With revPBE, we obtain for B2 MnNi (at a pressure of 4 GPa) a net magnetization of 2.15 Bohr magnetons per atom.

With rev-vdW-DF2, we obtain for FeNi (P-6m2) a net magnetization of 1.53 Bohr magnetons per atom. Experimentally, Fe0.5Ni0.5 (alloy, Fm-3m) has a saturation moment per atom of 1.65 μB (magnetisation).